Formula; Symmetry; Theory; Formation energy per atom [eV per atom]; lab value
Ca26O54Sr; I4/mmm, #139; r²SCAN; -2.08; -
CsNb3O8; P2_1/m, #11; r²SCAN; -2.80; -
Ge2W; Pnma, #62; r2SCANh; 0.06; -
sulvanite Cu3NbS4; P-43m; HSE06+D3; -0.62; -
N6Zn; C2, #5; HSE; 0.47; N6Zn (phase not stated): formation enthalpy = 52 kcal/mol (298.15 K)
LiNiRuSi; F-43m, #216; r²SCAN; -0.51; -
Co2Ga3Ti3; P-62m, #189; r²SCAN; -0.48; -
Ba3SeO6; C2/m; r²SCAN; -2.23; -
pyrochlore Bi2O7Ru2; -; r²SCAN; -1.23; -
Ca2Zn6Ge3; P-62m; r²SCAN; -0.37; -
CuHo2S; Cmcm, #63; r²SCAN; -1.30; -
Na2Ti3O7; P21/m; r²SCAN; -3.02; formation enthalpy = -3489.5 kJ/mol, or -3.0138 eV/atom (298 K)
Na2O4SnZn; Pc, #7; r2SCAN+rVV10; -1.76; -
Cu5Y3; Cmcm, #63; r²SCAN; -0.24; -
Fe3Ti5; Im-3m, #229; r²SCAN; -0.09; -
Bi4Ge3O12; I-43d; HSE; -1.47; -
Ca2Os3B5; C2; r²SCAN; -0.44; -
NbO7Sb3; C222_1, #20; r²SCAN; -1.74; -
HgInSbTe; R3m, #160; r2SCAN+rVV10; -0.19; -
tetragonal perovskite NaO3Ta; -; r²SCAN; -2.89; NaO3Ta (orthorhombic perovskite, Pnma): formation enthalpy = -1378 kJ/mol (powder, 298 K, oxide melt solution calorimetry with thermochemical cycle)
Li2PtSb; F-43m, #216; r2SCAN+rVV10; -0.71; -
B4NiSc; Pbam, #55; r²SCAN; -0.60; -
Se2Ta3Te4; C2/m, #12; r2SCAN+D4; -0.59; -
As16Mg7PbZn16; C2/m, #12; B3LYP; -0.39; -